As measured, SiC (4H, P63mc) at ambient pressure has a static permittivity of 10.2. At the DFT-PBEsol level, 4H-SiC (external pressure of 2 GPa) shows an ε(0) of 11.
According to MACE-MPA-0 (machine-learned potential), Fe7Co4Ni3 (P4mm) (remark: without LO-TO splitting) has an ω_max(Γ) of 257 1/cm.
According to DFT-PBE, an atomically thin sheet of CoMoS₂Se₂ has a N(E) within ~0.2 eV of E_F of 0.543 states/eV per atom, a spin polarization near E_F of 61.03 % and a maximum local spin moment of 0.765 μB.
At the DFT-PBE level, an atomically thin sheet of VNbS₄ shows a N(E) within ~0.2 eV of E_F of 0.868 states/eV per atom.
According to DFT-r2SCAN, monoclinic MgCd₂ZnTe₄ (Pm, monoclinic) (external pressure of 6 GPa) has an electron effective mass m* of 0.15 mₑ.
According to rev-vdW-DF2, monoclinic Al₃B₅N₈ (C2, monoclinic) (-1.5% biaxial strain parallel to (100)) has a mean atomic volume of 9 Å^3/atom.
At the revTPSS level, Mn2Co3Ni3 (P-4m2) shows a N(E) within ~0.2 eV of E_F of 1.273 states/eV per atom, a spin polarization near E_F of -3.67 % and a maximum local spin moment of 3.122 μB.
At the DFT-PBEsol level, Ga2S2Te (I41md) (at 2 GPa) shows a lowest optical-branch frequency at the BZ center (negative for an imaginary mode) of 51.73 1/cm.
According to DFT-PBE, orthorhombic HfSnSi₂O₈ (Pmmm, orthorhombic) (constrained to the SnGeSi₂O₈ lattice) has a calculated direct band gap of 2.303 eV.
According to BLYP, Ru4HfTaSi4 (P4/mmm) has a ΔH_f of -0.4 eV/atom.
According to PET-MAD-S 1.6 (machine-learned potential), tetragonal Sr₂ZrTiO₆ (I4/m, tetragonal) (-0.75% biaxial strain parallel to (100)) has a strain energy per atom of 1.489 meV per atom and an average of the two in-plane principal stresses (tension taken as positive) of -2.538 GPa.
At the PET-OMAD-S+D3(BJ) (machine-learned potential) level, Sc3InS3Se3 (R3m) shows a second-order elastic constant C44 of 12.40 GPa and a Poisson's ratio (Voigt–Reuss–Hill average) of 0.304.
According to DFT-HSE06, tetragonal Li₂PbWO₆ (P4/m, tetragonal) (constrained to the Li₂TiWO₆ lattice) has a calculated direct band gap of 2.236 eV.
As measured, unstrained SnO2 (cassiterite, P42/mnm) has a density of 6.9 g/cm³ (average for mineral). According to DFT-PBEsol, anatase-type SnO2 (I41/amd) (-1.2% biaxial strain in the (001) plane) has a length of lattice vector a of 3.966 Å, a c of 10.41 Å, a density ρ of 6.110 g/cm^3, a ⟨d_NN⟩ of 2.047 Å, a shortest O–neighbor distance in the first coordination shell of 2.047 Å and a distance from O to its farthest first-shell neighbor of 2.096 Å.
According to DFT-r2SCAN, tetragonal W₄N₃ (I4/mmm, tetragonal) (external pressure of 2 GPa) has a ΔV/V of -0.569 %.
Experimentally, unstrained SiO2 (P3221) has a volume of 12.55 Å³/atom (diffraction). According to non-SCC DFTB (tight binding), alpha-quartz SiO₂ (P3₁21, trigonal) (+2.25% biaxial strain parallel to (0001)) has a mean atomic volume of 13 Å^3/atom.
At the PW91 level, orthorhombic HfTa₃Si₄ (Pmma, orthorhombic) (external pressure of 3 GPa) shows a N(E) within ~0.4 eV of E_F of 0.391 states/eV per atom.
At the WC level, tetragonal TiIn (P4/mmm, tetragonal) (uniaxial [100] strain of +1.5%) shows a N(E) within ~0.2 eV of E_F of 0.790 states/eV per atom and a mean magnitude of the group velocity on the Fermi surface of 3.719 10⁵ m/s.
According to DFT-r2SCAN, trigonal In₅GaN₆ (P3m1, trigonal) has a mean atomic volume of 15 Å^3/atom.
At the DFT-PBEsol level, cubic Cs₂NaAlH₆ (Fm-3m, cubic) shows a mean atomic volume of 15 Å^3/atom.
At the WC level, tetragonal Ba₃ZrTi₂O₉ (P4/mmm, tetragonal) (-2.4% biaxial strain parallel to (001)) shows a directionally averaged hole effective mass (harmonic mean) of 1.166 mₑ.
At the DFT-PBE level, SrMgO2 (R-3m) shows a calculated band gap of 3.2 eV.
According to DFT (LDA), tetragonal Re₂MoO₉ (I4/mmm, tetragonal) (I4/mmm configuration, 56% heteroatomic pairs) has a mean atomic volume of 13 Å^3/atom.
At the HSEsol level, Sc7InN8 (P2/m) shows a calculated band gap of 1.4 eV.